Relaxed structures from a DFT study of interstitial Pt in Sb2Se3 (Pnma)

They can include metastable forms and reference structures, such as a clean host or a free molecule. Learned potentials proposed many of the starting structures, and made any amorphous part.

A periodic cell (PtSb48Se72, charge +1, atomic moments summing to 0.7 μB), relaxed in r2SCAN+rVV10:
121
Lattice="0 11.9659 11.609 0 11.9659 -11.609 -12.0115 0 11.609" pbc="T T T"
Se -0.681 11.026 -7.215
Se -0.696 14.929 -7.176
Sb -1.764 12.902 -5.354
Sb -1.767 8.962 -5.296
Sb -6.358 10.957 -3.816
Se -2.505 6.908 -3.567
Se -2.513 10.843 -3.501
Se -2.618 14.939 -3.456
Se -8.526 10.97 -2.254
Sb -0.323 14.663 -2.291
Sb -0.344 3.003 -2.007
Sb -0.343 6.892 -1.98
Sb -0.319 10.757 -1.906
Sb -0.402 19.043 -1.945
Se -5.374 8.964 -1.503
Se -5.337 12.964 -1.503
Se -5.368 16.956 -1.483
Se -1.445 12.759 -0.664
Se -1.818 17.242 -0.709
Se -1.553 4.939 -0.633
Se -1.558 8.803 -0.581
Se -1.552 21.124 -0.645
Sb -7.754 8.96 -0.451
Sb -7.715 12.953 -0.446
Sb -4.296 6.976 0.444
Sb -4.25 10.969 0.444
Sb -4.237 14.965 0.43
Sb -4.294 18.937 0.495
Se -10.455 11.113 0.577
Se -6.675 6.962 1.501
Se -6.633 10.962 1.496
Se -6.611 14.949 1.487
Sb -11.673 13.027 1.967
Se -3.473 4.977 2.24
Se -3.451 12.955 2.235
Se -3.485 8.956 2.253
Se -3.484 16.956 2.264
Se -3.465 20.948 2.264
Se -9.511 9.081 3.505
Se -9.511 13.006 3.56
Se -9.535 16.919 3.609
Sb -5.628 4.972 3.818
Sb -5.657 8.971 3.807
Sb -5.632 12.961 3.795
Sb -5.662 16.959 3.827
Sb -5.642 20.943 3.81
Se -0.591 14.984 4.155
Se -0.64 19.035 4.225
Se -0.616 10.927 4.302
Se -0.682 6.907 4.419
Se -4.453 2.984 5.198
Se -4.48 6.967 5.179
Se -4.473 10.956 5.169
Se -4.465 14.952 5.168
Se -4.479 18.945 5.188
Se -4.456 22.944 5.191
Sb -10.275 6.995 5.35
Sb -10.239 10.941 5.289
Sb -10.278 14.984 5.384
Sb -10.295 18.952 5.442
Sb -1.72 12.937 6.148
Sb -1.771 8.979 6.22
Sb -1.736 16.908 6.193
Sb -1.788 4.999 6.332
Se -7.54 0.992 6.427
Se -7.57 4.977 6.405
Se -7.558 8.956 6.415
Se -7.536 12.951 6.414
Se -7.548 16.941 6.433
Se -7.542 20.936 6.434
Se -11.325 4.984 7.168
Se -11.335 8.905 7.24
Se -11.398 12.879 7.426
Se -11.442 16.885 7.453
Sb -6.394 2.99 7.784
Sb -6.391 6.966 7.781
Sb -6.367 10.953 7.784
Sb -6.345 14.937 7.767
Sb -6.379 18.932 7.803
Se -2.508 11.046 7.998
Se -2.482 14.966 7.983
Se -2.564 7.073 8.065
Se -8.543 10.949 9.341
Se -8.52 14.935 9.336
Se -8.544 2.987 9.369
Se -8.547 6.966 9.367
Se -8.562 18.937 9.366
Sb -0.344 11.057 9.58
Se -5.302 12.943 10.049
Se -5.363 8.969 10.101
Se -5.394 16.943 10.115
Se -1.541 13.029 10.948
Sb -7.699 12.962 11.105
Sb -7.746 4.983 11.17
Sb -7.733 8.981 11.169
Sb -7.771 16.932 11.162
Pt -11.932 15.903 11.572
Sb -4.273 10.952 12.039
Sb -4.258 14.944 12.04
Se -10.464 3.011 12.237
Se -10.472 6.883 12.266
Se -10.455 10.752 12.256
Se -10.562 19.14 12.275
Se -10.099 14.614 12.381
Se -6.645 10.96 13.11
Se -6.635 14.936 13.082
Se -6.688 6.989 13.161
Sb -11.707 21.137 13.504
Sb -11.685 4.945 13.6
Sb -11.674 8.854 13.625
Sb -11.596 12.824 13.56
Se -3.462 12.961 13.848
Sb -11.752 17.231 13.816
Se -9.46 16.955 15.041
Se -9.512 8.868 15.22
Se -9.447 12.832 15.172
Sb -5.624 12.961 15.426
Sb -10.239 14.931 16.866
Sb -10.258 10.938 17.014
Se -11.338 13.01 18.795
Se -11.406 8.982 18.914

A periodic cell (PtSb48Se72, charge +3, atomic moments summing to 0.7 μB), relaxed in r2SCAN+rVV10:
121
Lattice="0 11.9659 11.609 0 11.9659 -11.609 -12.0115 0 11.609" pbc="T T T"
Se -0.645 10.926 -7.291
Se -0.605 14.933 -7.313
Sb -1.784 8.928 -5.337
Sb -1.745 12.92 -5.346
Sb -6.272 10.963 -4.106
Se -2.559 10.94 -3.572
Se -2.543 14.974 -3.587
Se -2.522 6.97 -3.53
Sb -0.372 2.925 -2.121
Sb -0.381 10.954 -1.957
Sb -0.358 14.934 -1.968
Sb -0.359 6.922 -1.906
Sb -0.354 18.932 -1.928
Se -5.322 13.005 -1.722
Se -5.423 9.07 -1.512
Se -5.401 16.929 -1.507
Sb -7.798 12.993 -1.27
Se -1.615 12.964 -0.682
Se -1.473 4.888 -0.628
Se -1.584 8.949 -0.619
Se -1.574 16.941 -0.633
Se -1.532 20.922 -0.623
Sb -7.794 8.936 -0.472
Sb -4.316 7.126 0.363
Sb -4.296 18.93 0.357
Sb -4.418 11.095 0.476
Sb -4.331 14.965 0.546
Se -10.482 10.977 0.651
Pt -8.449 12.995 1.172
Se -6.725 7.067 1.403
Se -6.852 11.07 1.589
Se -6.736 14.985 1.643
Sb -11.764 12.907 2.073
Se -3.498 5.094 2.183
Se -3.638 9.103 2.204
Se -3.536 16.943 2.24
Se -3.499 20.911 2.196
Se -3.52 12.984 2.303
Se -9.482 12.906 3.512
Se -9.475 8.91 3.574
Se -9.357 16.908 3.572
Sb -5.651 5.069 3.744
Sb -5.645 20.922 3.765
Sb -5.742 9.004 3.941
Sb -5.683 12.991 3.929
Sb -5.678 16.958 3.9
Se -0.557 6.878 4.085
Se -0.668 10.949 4.258
Se -0.684 14.938 4.307
Se -0.667 18.909 4.28
Se -4.502 3.061 5.091
Se -4.506 22.936 5.108
Se -4.455 7.036 5.152
Se -4.481 10.961 5.224
Se -4.467 14.987 5.227
Se -4.45 18.965 5.181
Sb -10.286 6.884 5.31
Sb -10.224 19.006 5.27
Sb -10.319 10.791 5.455
Sb -10.285 15.031 5.455
Sb -1.738 12.962 6.144
Sb -1.762 16.954 6.245
Se -7.513 1.023 6.268
Sb -1.764 4.939 6.262
Sb -1.775 8.983 6.308
Se -7.561 5.067 6.352
Se -7.537 12.98 6.444
Se -7.563 20.9 6.351
Se -7.549 8.992 6.466
Se -7.529 16.966 6.452
Se -11.336 16.952 7.218
Se -11.389 4.951 7.295
Se -11.362 8.941 7.269
Se -11.383 12.944 7.319
Sb -6.271 3.046 7.505
Sb -6.355 6.985 7.808
Sb -6.349 10.997 7.808
Sb -6.346 14.96 7.823
Sb -6.342 18.965 7.778
Se -2.532 10.903 8.032
Se -2.552 14.923 8.022
Se -2.513 6.939 8.056
Se -8.594 3.104 9.068
Se -8.607 22.879 9.069
Se -8.545 14.956 9.339
Se -8.546 18.951 9.326
Se -8.547 7.003 9.354
Se -8.54 11 9.35
Sb -0.356 10.948 9.604
Se -5.385 8.983 10.112
Se -5.368 12.987 10.106
Se -5.377 16.986 10.089
Se -1.553 12.908 10.922
Sb -7.758 12.976 11.145
Sb -7.766 16.958 11.133
Sb -7.753 5.073 11.176
Sb -7.778 9.006 11.154
Sb -4.256 10.993 12.029
Sb -4.253 15.047 12.006
Se -10.312 2.661 12.248
Se -10.503 6.983 12.239
Se -10.518 10.998 12.169
Se -10.518 14.946 12.177
Se -10.494 18.918 12.224
Se -6.693 6.95 13.037
Se -6.634 10.984 13.11
Se -6.622 15.003 13.1
Sb -11.7 8.992 13.546
Sb -11.707 12.956 13.549
Sb -11.704 16.928 13.544
Sb -11.645 20.901 13.631
Sb -11.566 5.034 13.785
Se -3.458 13.001 13.817
Se -9.48 9.015 15.072
Se -9.521 12.968 15.089
Se -9.515 16.896 15.11
Sb -5.681 12.998 15.261
Sb -10.281 10.962 16.889
Sb -10.291 14.926 16.934
Se -11.349 8.914 18.81
Se -11.4 12.919 18.864

A periodic cell (PtSb48Se72, charge -4), relaxed in r2SCAN+rVV10:
121
Lattice="0 11.9659 11.609 0 11.9659 -11.609 -12.0115 0 11.609" pbc="T T T"
Se -0.628 10.986 -7.345
Se -0.646 15.026 -7.325
Sb -1.815 8.859 -5.417
Sb -1.753 13.064 -5.41
Sb -6.365 11.043 -3.756
Se -2.548 11.01 -3.624
Se -2.493 15.011 -3.61
Se -2.458 6.99 -3.529
Se -8.559 10.949 -2.292
Sb -0.254 10.989 -2.345
Sb -0.281 2.961 -2.054
Sb -0.223 15.108 -2.062
Sb -0.31 19.048 -2.127
Sb -0.188 6.932 -2.019
Se -5.41 13.004 -1.761
Se -5.361 8.977 -1.631
Se -1.496 13.039 -0.871
Se -1.49 8.979 -0.829
Se -1.526 16.953 -0.674
Se -1.489 5.078 -0.6
Se -1.494 20.933 -0.602
Sb -7.644 9.133 -0.378
Sb -7.656 12.956 -0.432
Sb -4.278 6.945 0.403
Sb -4.09 15.034 0.538
Sb -4.24 18.866 0.538
Sb -3.793 11.087 0.622
Se -10.447 10.987 0.666
Se -6.559 11.05 1.306
Se -6.606 14.955 1.259
Se -6.624 7.056 1.48
Sb -0.061 9.262 1.515
Sb -0.078 12.82 1.475
Sb -11.681 12.991 1.937
Se -3.498 5.019 2.221
Se -3.584 16.948 2.291
Se -3.53 20.892 2.281
Se -3.517 9.026 2.359
Pt -1.724 11.054 2.362
Se -3.617 13.072 2.415
Se -9.494 8.947 3.549
Se -9.502 17.109 3.532
Se -9.486 13.017 3.564
Sb -5.717 5.021 3.822
Sb -5.722 9.099 4.065
Sb -5.716 20.913 4.087
Sb -6.352 13.56 4.224
Se -0.727 7.133 4.33
Sb -6.321 16.505 4.266
Se -0.675 18.926 4.328
Se -0.734 14.902 4.379
Se -0.689 11.039 4.696
Se -4.469 3.015 5.1
Se -4.455 6.986 5.126
Se -4.454 22.998 5.161
Sb -10.251 6.863 5.287
Sb -10.286 10.933 5.345
Se -4.436 10.888 5.345
Se -4.416 15.006 5.318
Sb -10.249 15.103 5.258
Se -4.395 19.138 5.337
Sb -1.751 5.103 6.181
Sb -1.735 16.923 6.233
Se -7.516 5.074 6.33
Sb -1.849 9.07 6.331
Sb -1.787 13.021 6.35
Se -7.523 1.008 6.386
Se -7.52 9.025 6.442
Se -7.54 20.906 6.432
Se -7.558 13.066 6.584
Se -7.585 16.894 6.575
Se -11.384 17.056 7.242
Se -11.355 4.961 7.272
Se -11.371 8.99 7.284
Se -11.376 12.986 7.262
Sb -6.287 6.915 7.781
Sb -6.219 10.909 7.799
Sb -6.37 2.978 7.885
Sb -6.271 19.078 7.907
Sb -6.234 14.989 8.008
Se -2.569 6.938 8.115
Se -2.578 11.01 8.207
Se -2.532 15.072 8.184
Se -8.6 3.029 9.252
Se -8.488 7.007 9.256
Se -8.481 11.021 9.29
Se -8.538 18.927 9.334
Se -8.469 15.003 9.387
Sb -0.329 10.973 9.604
Se -5.353 5.004 9.946
Se -5.349 8.996 10.045
Se -5.336 12.98 10.095
Se -5.315 16.986 10.129
Se -1.471 13.029 11.038
Sb -7.762 4.998 11.056
Sb -7.702 8.908 11.153
Sb -7.711 12.881 11.168
Sb -7.802 17.016 11.154
Se -10.37 15.286 11.939
Se -10.33 6.791 11.994
Se -10.456 11.037 12.029
Sb -4.221 10.862 12.096
Sb -4.256 14.923 12.092
Se -10.454 19.018 12.238
Se -10.404 2.987 12.259
Se -6.705 6.975 12.983
Se -6.652 10.947 13.035
Se -6.638 14.957 13.117
Sb -11.69 5.064 13.304
Sb -11.771 16.974 13.271
Sb -11.684 20.977 13.581
Se -3.499 12.923 13.865
Se -9.615 9.119 15.048
Se -9.628 12.941 15.024
Se -9.571 16.879 15.087
Sb -5.708 12.991 15.449
Sb -10.073 11.038 16.79
Sb -10.278 14.893 16.825
Sb -10.312 7.172 16.852
Se -11.46 9.016 19.079
Se -11.447 13.031 19.094

A periodic cell (PtSb48Se72, charge -3, atomic moments summing to 0.6 μB), relaxed in r2SCAN+rVV10:
121
Lattice="0 11.9659 11.609 0 11.9659 -11.609 -12.0115 0 11.609" pbc="T T T"
Se -0.642 10.903 -7.29
Se -0.625 14.94 -7.333
Se -4.424 11.066 -6.428
Sb -1.72 12.876 -5.393
Sb -1.722 8.89 -5.338
Sb -6.32 11.016 -3.815
Se -2.51 14.946 -3.639
Se -2.547 7.002 -3.475
Se -2.492 10.984 -3.536
Se -8.533 10.97 -2.295
Sb -0.23 14.95 -2.274
Sb -0.316 6.936 -2.061
Sb -0.303 2.972 -2
Sb -0.231 10.863 -1.995
Sb -0.225 19.042 -1.996
Se -5.411 8.964 -1.56
Se -5.39 12.95 -1.527
Se -1.583 13.014 -0.829
Se -1.591 16.878 -0.842
Se -1.489 5 -0.577
Se -1.514 8.99 -0.621
Se -1.505 20.908 -0.618
Sb -7.79 12.876 -0.516
Sb -7.793 8.936 -0.369
Sb -4.262 6.987 0.443
Sb -4.184 14.935 0.365
Sb -4.232 10.993 0.532
Sb -4.186 18.925 0.51
Se -10.421 10.991 0.655
Se -6.624 15.043 1.332
Se -6.678 6.979 1.44
Se -6.666 10.959 1.447
Sb -0.363 13.472 1.514
Sb -0.471 16.409 1.533
Sb -11.653 12.959 1.988
Se -3.537 5.002 2.243
Se -3.526 12.968 2.221
Se -3.51 16.916 2.21
Se -3.478 8.962 2.254
Se -3.495 20.944 2.257
Se -9.496 8.854 3.501
Pt -5.516 15.537 3.46
Se -9.454 12.905 3.569
Se -9.553 16.984 3.565
Sb -5.728 4.979 3.872
Sb -5.626 8.977 3.943
Sb -5.635 20.989 3.968
Sb -5.88 13.02 4.195
Se -0.648 7.039 4.327
Sb -6.63 17.697 4.274
Se -0.692 11.018 4.406
Se -0.703 18.882 4.397
Se -0.668 14.942 4.543
Se -4.461 2.998 5.124
Sb -10.242 6.819 5.212
Se -4.444 6.919 5.169
Se -4.437 19.028 5.198
Sb -10.246 10.832 5.28
Se -4.334 10.779 5.282
Sb -10.273 14.934 5.341
Sb -10.259 19.07 5.298
Se -4.343 14.756 5.459
Sb -1.729 5.082 6.238
Sb -1.719 9.075 6.276
Sb -1.695 12.986 6.329
Sb -1.724 16.913 6.287
Se -7.507 1.002 6.398
Se -7.5 4.982 6.422
Se -7.493 8.995 6.403
Se -7.525 12.993 6.472
Se -7.475 20.966 6.462
Se -7.572 16.96 6.644
Se -11.342 12.932 7.277
Se -11.348 16.957 7.281
Se -11.403 4.993 7.447
Se -11.368 8.948 7.367
Sb -6.355 2.992 7.841
Sb -6.322 6.967 7.817
Sb -6.24 10.879 7.821
Sb -6.228 14.923 7.844
Sb -6.246 19.084 8.004
Se -2.504 6.948 8.082
Se -2.53 10.927 8.165
Se -2.519 14.954 8.188
Se -8.542 2.985 9.322
Se -8.549 7.016 9.267
Se -8.502 11.008 9.267
Se -8.497 14.935 9.319
Se -8.509 18.961 9.355
Sb -0.29 11.013 9.553
Se -5.371 5.023 10
Se -5.378 9.01 9.988
Se -5.358 12.96 10.111
Se -5.371 16.95 10.089
Se -1.467 12.946 11.044
Sb -7.72 5.067 11.139
Sb -7.792 9.036 11.085
Sb -7.766 12.946 11.155
Sb -7.765 16.932 11.152
Sb -4.277 10.954 12.023
Se -10.485 14.961 12.017
Se -10.438 10.855 12.058
Sb -4.247 14.943 12.061
Se -10.443 19.06 12.058
Se -10.428 2.999 12.306
Se -10.426 6.947 12.254
Se -6.649 7.021 12.96
Se -6.674 10.961 13.041
Se -6.662 14.955 13.06
Sb -11.661 9.043 13.375
Sb -11.674 20.87 13.363
Sb -11.735 4.993 13.508
Se -3.522 12.946 13.84
Se -9.595 13.014 15.043
Se -9.597 16.887 15.045
Se -9.489 9.07 15.116
Sb -5.719 12.989 15.454
Sb -10.23 11.11 16.824
Sb -10.115 14.955 16.775
Se -11.344 8.992 18.999
Se -11.36 12.945 19.103

A periodic cell (PtSb24Se36, charge +4), relaxed in r2SCAN+rVV10 with forces of up to 0.14 eV/Å left:
61
Lattice="0 0 -11.609 0 -11.9659 0 -12.0115 0 0" pbc="T T T"
Sb -4.334 -4.958 -11.205
Sb -4.431 -9.023 -11.01
Sb -4.447 -0.901 -11.034
Se -10.399 -9.275 -10.894
Se -10.478 -5.02 -10.896
Se -10.38 -0.743 -10.902
Pt -8.566 -10.979 -10.374
Se -6.772 -4.996 -10.192
Sb -0.196 -10.995 -10.026
Se -6.907 -9.06 -9.909
Se -6.899 -0.9 -9.911
Sb -11.598 -6.975 -9.463
Se -3.616 -7.016 -9.364
Sb -11.588 -3.036 -9.445
Se -3.629 -2.933 -9.387
Se -3.556 -10.956 -9.249
Se -9.397 -7.013 -8.013
Se -9.39 -2.994 -8.013
Se -9.118 -10.971 -7.914
Sb -5.818 -10.94 -7.61
Sb -5.713 -6.906 -7.641
Sb -5.717 -3.012 -7.625
Se -0.531 -4.997 -7.495
Se -0.599 -8.968 -7.308
Se -0.582 -0.999 -7.315
Se -4.515 -8.875 -6.352
Se -4.427 -4.946 -6.398
Se -4.496 -1.03 -6.357
Sb -10.186 -5.007 -6.284
Sb -10.245 -8.959 -6.225
Sb -10.231 -1.032 -6.221
Sb -1.693 -10.949 -5.486
Sb -1.725 -6.969 -5.323
Sb -1.73 -2.961 -5.324
Se -7.434 -11.025 -5.143
Se -7.548 -6.931 -5.144
Se -7.543 -3.071 -5.141
Se -11.384 -10.975 -4.33
Se -11.323 -6.984 -4.339
Se -11.328 -2.978 -4.332
Sb -6.254 -8.928 -3.911
Sb -6.213 -1.085 -3.918
Sb -6.325 -5.007 -3.719
Se -2.479 -8.964 -3.599
Se -2.489 -1 -3.599
Se -2.429 -4.977 -3.514
Se -8.662 -8.895 -2.501
Se -8.632 -1.103 -2.491
Se -8.582 -4.989 -2.241
Sb -0.298 -8.898 -2.126
Sb -0.296 -1.038 -2.14
Sb -0.301 -4.962 -1.843
Se -5.382 -10.962 -1.651
Se -5.443 -7.02 -1.458
Se -5.435 -2.958 -1.431
Sb -7.865 -10.977 -1.227
Se -1.594 -10.932 -0.751
Se -1.461 -7.003 -0.587
Se -1.449 -2.903 -0.586
Sb -7.811 -6.926 -0.428
Sb -7.828 -3.071 -0.437

A periodic cell (PtSb48Se72, charge +4), relaxed in r2SCAN+rVV10:
121
Lattice="0 11.9659 11.609 0 11.9659 -11.609 -12.0115 0 11.609" pbc="T T T"
Sb -0.044 12.975 -10.052
Se -0.64 10.971 -7.317
Se -0.642 14.95 -7.303
Sb -1.749 9.054 -5.397
Sb -1.763 12.971 -5.361
Sb -6.288 10.931 -4.109
Se -2.549 10.956 -3.596
Se -2.545 14.973 -3.595
Se -2.53 7.025 -3.528
Sb -0.287 3.045 -2.2
Sb -0.371 6.997 -1.934
Sb -0.389 10.968 -1.947
Sb -0.385 14.947 -1.94
Sb -0.364 18.922 -1.921
Se -5.366 12.97 -1.75
Se -5.448 9.062 -1.498
Se -5.448 16.879 -1.508
Sb -7.838 12.975 -1.309
Se -1.643 12.961 -0.668
Se -1.421 4.934 -0.636
Se -1.608 8.995 -0.608
Se -1.611 16.927 -0.606
Se -1.433 20.994 -0.644
Sb -7.818 8.888 -0.471
Sb -4.318 7.134 0.364
Sb -4.323 18.823 0.362
Sb -4.448 11.091 0.553
Sb -4.44 14.862 0.57
Se -10.324 11.229 0.654
Pt -8.533 12.97 1.164
Se -6.727 7.074 1.415
Se -6.898 11.069 1.642
Se -6.895 14.872 1.66
Se -3.48 5.103 2.193
Se -3.656 9.114 2.23
Se -3.645 16.845 2.235
Se -3.477 20.844 2.191
Se -3.583 12.972 2.358
Se -9.403 8.969 3.573
Se -9.252 12.957 3.625
Se -9.402 16.953 3.585
Sb -5.643 5.065 3.751
Sb -5.633 20.893 3.753
Sb -5.748 9.008 4.018
Sb -5.792 12.98 4.024
Sb -5.742 16.954 4.005
Se -0.586 6.921 4.133
Se -0.593 19.006 4.122
Se -0.682 10.946 4.298
Se -0.677 14.976 4.294
Se -4.501 3.046 5.088
Se -4.497 22.903 5.093
Se -4.448 7.037 5.173
Se -4.44 18.925 5.176
Sb -10.241 6.968 5.284
Se -4.484 10.964 5.267
Se -4.486 14.993 5.258
Sb -10.239 18.961 5.298
Sb -10.294 10.947 5.386
Sb -10.297 14.976 5.398
Sb -1.701 12.961 6.043
Sb -1.742 4.92 6.22
Se -7.567 5.056 6.348
Se -7.57 20.867 6.345
Sb -1.821 8.96 6.377
Sb -1.815 16.961 6.367
Se -7.558 8.977 6.499
Se -7.505 12.962 6.521
Se -7.55 16.95 6.489
Se -11.343 8.977 7.213
Se -11.34 16.95 7.222
Se -11.399 5.01 7.304
Se -11.391 12.962 7.287
Sb -6.285 3.013 7.487
Sb -6.357 6.963 7.814
Sb -6.362 18.954 7.806
Sb -6.328 10.967 7.879
Sb -6.327 14.95 7.881
Se -2.529 10.98 8.035
Se -2.536 14.953 8.036
Se -2.529 6.937 8.091
Se -8.635 3.088 9.025
Se -8.631 22.853 9.036
Se -8.566 7.005 9.347
Se -8.566 18.926 9.347
Sb -0.285 10.907 9.42
Se -8.541 10.988 9.375
Se -8.536 14.95 9.377
Se -5.391 8.947 10.128
Se -5.352 12.972 10.118
Se -5.385 16.989 10.13
Se -1.529 12.968 10.863
Sb -7.814 5.074 11.13
Sb -7.751 12.962 11.148
Sb -7.775 8.987 11.192
Sb -7.771 16.944 11.19
Sb -4.24 10.914 12.032
Sb -4.238 15.04 12.038
Se -10.524 11.009 12.167
Se -10.518 14.903 12.165
Se -10.322 2.751 12.264
Se -10.525 6.993 12.264
Se -10.527 18.929 12.26
Se -6.733 6.898 13.019
Se -6.616 10.94 13.117
Se -6.614 14.997 13.126
Sb -11.694 9.016 13.538
Sb -11.747 12.962 13.537
Sb -11.692 16.907 13.528
Sb -11.647 5.089 13.823
Se -3.462 12.964 13.818
Sb -11.654 20.846 13.827
Se -9.499 9.02 15.096
Se -9.538 12.961 15.081
Se -9.498 16.904 15.091
Sb -5.681 12.976 15.28
Sb -10.271 10.979 16.877
Sb -10.267 14.949 16.877
Se -7.517 12.953 17.854
Se -11.402 8.955 18.922
Se -11.413 12.963 18.853

A periodic cell (PtSb24Se36, charge +4), relaxed in r2SCAN+rVV10 with forces of up to 0.12 eV/Å left:
61
Lattice="0 0 -11.609 0 -11.9659 0 -12.0115 0 0" pbc="T T T"
Sb -4.272 -8.975 -11.156
Se -11.465 -9.089 -11.071
Sb -4.315 -4.996 -11.13
Sb -4.318 -1.016 -11.102
Se -10.566 -5.005 -10.949
Se -10.525 -1.091 -10.932
Se -6.632 -8.98 -9.987
Se -6.679 -4.956 -9.988
Se -6.686 -1.02 -9.999
Sb -11.889 -3.024 -9.756
Sb -0.089 -6.887 -9.713
Se -3.402 -10.976 -9.357
Se -3.468 -6.993 -9.332
Se -3.416 -2.98 -9.325
Sb -0.117 -11.018 -9.159
Se -9.61 -10.962 -8.325
Se -9.666 -7.005 -8.34
Se -9.558 -2.978 -8.198
Sb -5.544 -10.983 -7.692
Sb -5.625 -6.907 -7.74
Sb -5.485 -2.944 -7.623
Se -0.7 -9.029 -7.375
Se -0.748 -4.938 -7.137
Se -0.645 -0.958 -7.11
Sb -10.19 -8.968 -6.605
Sb -10.174 -4.956 -6.469
Sb -10.159 -1.126 -6.357
Se -4.424 -8.929 -6.346
Se -4.403 -4.978 -6.314
Se -4.338 -0.94 -6.254
Sb -1.531 -3.106 -5.342
Se -7.552 -10.998 -5.25
Se -7.573 -7.019 -5.207
Se -7.512 -3.021 -5.165
Sb -1.833 -6.929 -5.095
Sb -1.791 -10.831 -5.047
Se -11.281 -6.934 -4.465
Se -11.118 -3.035 -4.402
Se -11.273 -10.992 -4.25
Sb -6.278 -9.007 -4.046
Sb -6.375 -1.007 -3.816
Sb -6.408 -5.025 -3.749
Se -2.39 -4.946 -3.452
Se -2.63 -8.851 -3.283
Se -2.604 -0.531 -3.109
Sb -11.024 -8.905 -2.689
Se -8.387 -8.981 -2.157
Se -8.568 -5.018 -2.169
Se -8.539 -0.954 -2.177
Sb -0.122 -5.015 -1.87
Sb -11.726 -1.176 -1.704
Se -5.38 -2.996 -1.503
Se -5.431 -10.957 -1.383
Se -5.404 -6.978 -1.377
Pt -1.277 -9.055 -1.226
Se -1.731 -11.454 -1.089
Se -1.415 -3.003 -0.709
Se -1.658 -6.709 -0.555
Sb -7.769 -2.978 -0.464
Sb -7.716 -11.024 -0.175
Sb -7.719 -6.896 -0.201

A periodic cell (PtSb24Se36, charge +2), relaxed in r2SCAN+rVV10:
61
Lattice="0 0 -11.609 0 -11.9659 0 -12.0115 0 0" pbc="T T T"
Sb -4.155 -4.929 -11.101
Sb -4.184 -0.992 -11.127
Se -10.417 -5.051 -10.968
Se -10.447 -1.036 -10.985
Se -10.391 -9.033 -10.864
Pt -2.503 -8.95 -10.523
Se -6.736 -8.953 -10.106
Se -6.553 -5.035 -10.079
Se -6.574 -0.923 -10.081
Sb -11.723 -11.014 -9.693
Sb -11.686 -7.025 -9.68
Sb -11.64 -3.044 -9.704
Se -3.412 -2.964 -9.348
Se -3.199 -10.951 -9.172
Se -3.155 -6.955 -9.138
Se -9.493 -3.008 -8.093
Se -9.496 -11.005 -8.027
Se -9.466 -6.99 -8.006
Sb -5.513 -10.874 -7.803
Sb -5.498 -7.009 -7.821
Sb -5.652 -2.953 -7.799
Se -0.602 -8.976 -7.218
Se -0.647 -4.918 -7.157
Se -0.662 -1.047 -7.192
Se -4.442 -4.926 -6.448
Se -4.441 -0.973 -6.445
Se -4.437 -8.938 -6.288
Sb -10.197 -5.059 -6.32
Sb -10.228 -0.98 -6.339
Sb -10.227 -9.007 -6.215
Sb -1.813 -2.97 -5.377
Sb -1.729 -10.929 -5.324
Sb -1.711 -7.001 -5.348
Se -7.582 -3.003 -5.268
Se -7.533 -11.008 -5.209
Se -7.525 -6.982 -5.211
Se -11.35 -11.004 -4.274
Se -11.344 -6.955 -4.269
Se -11.483 -2.992 -4.002
Sb -6.388 -8.992 -3.876
Sb -6.393 -4.966 -3.91
Sb -6.398 -1.042 -3.892
Se -2.429 -8.954 -3.462
Se -2.587 -5.021 -3.528
Se -2.57 -0.934 -3.507
Se -8.58 -8.973 -2.249
Se -8.533 -4.888 -2.248
Sb -0.372 -4.875 -2.183
Se -8.532 -1.086 -2.238
Sb -0.33 -1.076 -2.169
Sb -0.218 -8.974 -1.973
Se -5.455 -11.097 -1.614
Se -5.455 -6.824 -1.63
Se -5.238 -2.984 -1.385
Se -1.46 -2.965 -0.657
Sb -7.858 -11.048 -0.493
Sb -7.85 -6.916 -0.508
Se -1.533 -10.733 -0.418
Se -1.46 -7.185 -0.381
Sb -7.637 -3.011 -0.346
Sb -4.755 -8.955 -0.141

A periodic cell (PtSb24Se36, charge +2), relaxed in r2SCAN+rVV10 with forces of up to 0.14 eV/Å left:
61
Lattice="0 0 -11.609 0 -11.9659 0 -12.0115 0 0" pbc="T T T"
Sb -4.166 -4.763 -11.341
Se -10.488 -9.136 -11.062
Sb -4.229 -0.843 -11.095
Se -10.393 -5.13 -11.002
Se -10.474 -1.137 -10.978
Sb -4.359 -8.882 -10.92
Se -6.552 -4.866 -10.176
Sb -11.867 -7.109 -10.101
Se -6.668 -0.986 -10.141
Se -6.796 -8.862 -9.753
Sb -11.703 -11.099 -9.666
Sb -11.618 -3.137 -9.595
Se -3.112 -6.881 -9.434
Se -3.431 -2.897 -9.353
Se -3.518 -10.904 -9.218
Se -9.498 -11.071 -8.099
Sb -5.237 -6.3 -8.076
Se -9.424 -3.1 -8.063
Se -9.397 -7.103 -8.004
Sb -5.769 -10.924 -7.69
Sb -5.596 -2.777 -7.741
Se -0.649 -9.059 -7.339
Pt -7.147 -7.86 -7.31
Se -0.523 -5.094 -7.284
Se -0.594 -1.099 -7.331
Se -4.916 -8.746 -6.437
Sb -10.287 -9.103 -6.291
Sb -10.208 -1.101 -6.328
Se -4.436 -0.886 -6.33
Sb -10.179 -5.103 -6.202
Se -4.366 -4.633 -6.231
Sb -1.713 -11.056 -5.41
Sb -1.711 -7.045 -5.431
Sb -1.628 -3.078 -5.365
Se -7.546 -10.991 -5.097
Se -7.671 -7.075 -5.059
Se -7.508 -2.952 -5.113
Se -11.375 -11.079 -4.312
Se -11.37 -7.073 -4.334
Se -11.286 -3.054 -4.239
Sb -6.262 -0.969 -3.875
Sb -6.275 -4.954 -3.815
Sb -6.358 -9.041 -3.627
Se -2.538 -9.039 -3.626
Se -2.434 -5.076 -3.558
Se -2.489 -1.083 -3.577
Se -8.5 -4.989 -2.315
Se -8.577 -8.935 -2.185
Se -8.5 -0.953 -2.241
Sb -0.35 -9.13 -2.102
Sb -0.223 -4.968 -2.11
Sb -0.376 -1.033 -1.982
Se -5.334 -6.945 -1.473
Se -5.286 -2.919 -1.529
Se -5.398 -10.85 -1.358
Se -1.469 -7.038 -0.724
Se -1.59 -11.003 -0.625
Se -1.482 -3.079 -0.632
Sb -7.736 -6.857 -0.459
Sb -7.695 -2.907 -0.468
Sb -7.831 -11.015 -0.442
